DFT results

At the r²SCAN level, In5Ga3P3Sb5 (Pm) (+1.2% biaxial strain in the (100) plane) shows a volume of 29.5 Å³ per atom.
At the LDA level, VC (P-6m2) (-1% biaxial strain in the (0001) plane) shows a volume of 8.7 Å³ per atom. As measured, unstrained VC (Fm-3m) has a volume of 9.14 Å³/atom (diffraction).